DFT results

ZrS (P4/nmm, tetragonal), +1.6% biaxial strain parallel to (110), zero out-of-plane strain by rSCAN => mean density of states in a window of roughly ±0.2 eV centred on EF 0.674 states/eV per atom, E(ε) − E(0) 8.103 meV per atom, direction-averaged in-plane stress σip (positive for tension) 4.333 GPa
MoTiS2Te2 (P3m1, trigonal) by r2SCAN+D3(BJ) => lattice parameter along the a axis 3.438 Å, unit-cell parameter c 13.06 Å, mass per unit volume 5.752 g cm⁻³, avg. NN distance rNN 2.527 Å, d_min(Mo–first shell) 2.447 Å, distance from Mo to its farthest first-shell neighbor 2.720 Å
Mo3Nb2Ta (P4/mmm, tetragonal), in the unit cell of TaW2Mo3 by DFT-HSE06 => computed bandgap 0.00 eV
Ga2SeTe2 (Cc), -0.5% biaxial strain in the (010) plane by evGW0@r2SCAN => computed minimum direct band gap 2.281 eV; vs observed: unstrained Ga2SeTe2 (defect zincblende with ordered vacancy planes, F-43m): band gap = 1.22 eV (optical transmission and reflectance)
SnZnKRb (P2_1/m, monoclinic), biaxial ε∥ = +3.6%, (001) plane by DFT-r2SCAN => computed bandgap 0.62 eV
InCuRhMg (Pmmm, orthorhombic) by r2SCAN+SOC => atomic volume 15.7 Å³ per atom
Sr5Mg3Ge4 (P-43m) by PET-OMAD-S (machine-learned potential) => formation enthalpy -0.42 eV per atom
Cu2Rh (C2/m, monoclinic) by DFT-r2SCAN => bulk modulus B 195 GPa
ZnHgCd4Se6 (P3m1, trigonal) by DFT-HSE06 => atomic volume 28.1 Å³ per atom
pyrite-type GeO2 by PET-OMAD-S (machine-learned potential) => atomic volume 8.7 Å³ per atom; vs observed: GeO2 (P42/mnm): volume = 9.26 Å³/atom (diffraction)
PdPtSe4 (C2/m, monoclinic), biaxial ε∥ = -0.75%, (100) plane by mTASK => mean density of states in a window of roughly ±0.2 eV centred on EF 0.252 states/eV per atom
InBiLaS4Cl (Cm, monoclinic) by WC (remark: doubtful: it includes the strain energy of another functional's geometry) => formation enthalpy -1.17 eV per atom
ZnV3 (P4/mmm, tetragonal) by DFT-PBEsol => lowest zone-centre optic mode frequency (negative when imaginary) 178.3 cm⁻¹, basal-plane ρe-ph at room temperature 32.88 μΩ-cm, ρc (phonon-limited, 300 K) 46.90 μΩ-cm, electron-phonon coupling parameter 0.678, electron mean free path λ (300 K) 2.538 nm
Ba4Pt (P2/m) by DFT-HSE06 (remark: without LO-TO splitting) => highest phonon wavenumber at q = 0 (without LO–TO splitting) 103 cm⁻¹
Hg2Cd3Se3Te2 (Cm, monoclinic) by PET-OMat-S (machine-learned potential) => atomic volume 32.7 Å³ per atom
B4AsP3 (P-43m, cubic) by DFT-PBEsol => formation enthalpy -0.32 eV per atom
SbGa2Al3As6 (P3m1, trigonal) by DFT-HSE06 (remark: doubtful: the gap is so narrow that the bands may be inverted) => hole effective mass (harmonic mean over directions) 0.573 mₑ
Al4Pt2MoTi (Pmmm, orthorhombic) by vdW-DF2 => atomic volume 16.3 Å³ per atom
Al2GaInP3As (Cm, monoclinic) by PET-OMat-S (machine-learned potential) => atomic volume 22.7 Å³ per atom
NiZnY2B2N2 (P-4m2, tetragonal) by DFT-r2SCAN => formation enthalpy -1.09 eV per atom
Cs2PoCl6 (Fm-3m, cubic) by DFT-PBEsol => bulk modulus B 10 GPa
HfCs2Cl2I4 (C2/m, monoclinic) by r2SCAN+D3(BJ) => hole effective mass (harmonic mean over directions) 1.402 mₑ, highest zone-center phonon frequency of the computed cell 294.4 cm⁻¹
NiIrCaSi2 (I-4m2, tetragonal) by PET-OMat-S (machine-learned potential) (remark: without LO-TO splitting) => highest phonon wavenumber at q = 0 (without LO–TO splitting) 398 cm⁻¹
AlRuBiLaO6 (R3, rhombohedral) by WC => computed bandgap 0.00 eV
SnBe2GeAs4 (I-4, tetragonal), biaxial ε∥ = +1%, (001) plane by DFT-HSE06 => atomic volume 21.2 Å³ per atom
AlCaSr (P4/nmm, tetragonal), in the unit cell of SrCaZn by DFT-PBEsol => lowest zone-centre optic mode frequency (negative when imaginary) 78.16 cm⁻¹
Sn2Ge4SiC (Fmm2, orthorhombic), +2.4% [001] uniaxial strain by DFT-r2SCAN => atomic volume 22.1 Å³ per atom
Bi2MgO4 (C2/m, monoclinic) by DFT-r2SCAN => mean clamped-ion dielectric constant 4.853, isotropically averaged refractive index n(λ → ∞) 2.203
BaCa3O4 (Cmmm) by MACE-MPA-0 (machine-learned potential) => atomic volume 16.1 Å³ per atom
Cs4NaLi3Se4 (I-42m) by DFT-PBEsol => atomic volume 29.1 Å³ per atom
In4AsBi3 (R3m) by r2SCAN+SOC (remark: doubtful: it includes the strain energy of another functional's geometry) => formation enthalpy -0.12 eV per atom
GaPdZr2 (P4/mmm, tetragonal) by rev-vdW-DF2 => mean density of states in a window of roughly ±0.2 eV centred on EF 0.725 states/eV per atom